Computed values

- orthorhombic Mg3WN3 (001) [Cmcm], 11.1 Å film: vdW-DF-cx calculated band gap 0.00 eV
- trigonal RbLiRhF6 (11-20) [P312], 7.9 Å film: r2SCAN (remark: doubtful: the gap is so narrow that the bands may be crossed or inverted) calculated band gap 0.09 eV
- delta′-NbN [P63/mmc]: HSE06 calculated band gap 0.00 eV [experiment: NbN (Fm-3m): band gap 0 eV (a metal, no gap)]
- cubic Li2PtAl (110) [F-43m], 12.7 Å film: HSE06 calculated band gap 0.00 eV
- MgLaCu2Al [I-4m2], (100) surface, 4.1 Å film: HSEsol calculated band gap 0.00 eV
- tetragonal VRh4Pt4 (110) [I4/mmm], 5.8 Å film: HSE06 calculated band gap 0.00 eV
- tetragonal TiAlN [I-4m2]: rMS-RPBEl calculated band gap 0.00 eV
- trigonal BaZrNb2O8 [P-3m1]: HISS calculated band gap 6.44 eV
- monoclinic VPtSe4 [C2/m], 2D slab, 1 layer: HSE06+D3(BJ) calculated band gap 1.03 eV
- trigonal Ag2Al7 (11-20) [P-31m], 10.2 Å film: r2SCAN calculated band gap 0.00 eV
- monoclinic PbGeSi16C2 [Cm]: SCAN+rVV10 calculated band gap 0.00 eV
- hexagonal Zn2WMoN4 (11-20) [P-6m2], 7.2 Å film: HSE06 (remark: doubtful: the run may have ended in a false, metastable or unconverged electronic or spin state) calculated band gap 0.00 eV
- tetragonal BaAg2Sn2 (100) [I4/mmm], 7.2 Å film: r2SCAN calculated band gap 0.00 eV
- WNiGe [Pnma]: HSE06 calculated band gap 0.00 eV
- MgAl2B6, (10-10) surface slab, about 14 Å thick ({11-20} on the underlying hexagonal axes): SG4 calculated band gap 0.00 eV
- Y2Ge3N4O3 [P-421m]: GW (G0W0@r2SCAN) calculated band gap 3.86 eV
- tetragonal MgCdHg2S4 [I-42m]: HSE06 calculated band gap 1.71 eV
- trigonal TiTa6Nb2 (11-20) [P-3m1], 9.2 Å film: HSE06 calculated band gap 0.00 eV
- TaPtSe3Te [Cm], sheet, 4 layers: r2SCAN+SOC calculated band gap 0.00 eV
- τ-manganese aluminum [P4/mmm]: PBEsol+DMFT calculated band gap 0.00 eV
- MgSiPAs, (010) surface slab, about 8 Å thick ({110} on the underlying tetragonal axes), with Sb for the outermost As: HSE12 calculated band gap 1.62 eV
- orthorhombic Ta2Pd [Fmmm]: HSE06 calculated band gap 0.00 eV
- Tb2Ni2Sn [P4/mbm]: PBEsol calculated band gap 0.00 eV
- Y3CoTe [P21/m], (010) surface, 3.9 Å film: HSE06 calculated band gap 0.00 eV
- monoclinic CaMgAuIn (110) [C2/m], 4.1 Å film: HSE06 calculated band gap 0.00 eV
- HfGe2 [P6222], (0001) surface, 21.0 Å film: LDA calculated band gap 0.00 eV [experiment: bulk HfGe2 (Cmcm): band gap 0 eV (a metal, no gap)]
- trigonal Li2UN2 (11-20) [P-3m1], 3.4 Å film: r2SCAN calculated band gap 0.31 eV
- orthorhombic BeZn2Te3 (100) [Imm2], 8.4 Å film: PBEsol calculated band gap 1.93 eV
- tetragonal ScAlN2 [P-4m2]: HSE06 calculated band gap 3.36 eV
- Zr2NbTi3Ge2Si [Amm2]: PBEsol calculated band gap 0.00 eV
- orthorhombic Ge3O4 (010) [Pbam], 8.4 Å film: r2SCAN+rVV10 calculated band gap 2.10 eV
- cubic BaSrCrNbO6 [F-43m]: DD-r2SCANH (remark: not the ground state) calculated band gap 3.70 eV